DFT results

| Compound | Symmetry | Functional | Result | observed |
|---|---|---|---|---|
| orthorhombic BiNS2F6 | Cmmm, no. 65 | revPBE0 | calculated minimum direct band gap 3.695 eV | - |
| NiAs-type MgTe | - | HSE06+D3 | calculated minimum direct band gap 2.872 eV; energy difference ΔE with respect to the P-3m1 phase -40.87 meV atom⁻¹ | MgTe (F-43m): band gap 3.6 eV |